Simulation summary

derived from G0W0@r2SCAN predicts that Br2CY2 (R-3m, #166) (start: r²SCAN) has a theoretical absolute deviation of the G₀W₀ quasiparticle gap from 0.95 eV of 0.87 eV.
Measurements on LuMg (Pm-3m) find a volume of 25.89 Å³/atom (diffraction). r2SCAN meta-GGA predicts that B2 LuMg has an atomic volume of 25.7 Å^3/atom.
r2SCAN meta-GGA predicts that AsLi3P2Sn3 (P31m, #157) has an E_f of -0.36 eV per atom.
DFT-LDA gives Re3Tc (Pm-3m) a net spin moment of 0.00 Bohr magnetons per atom.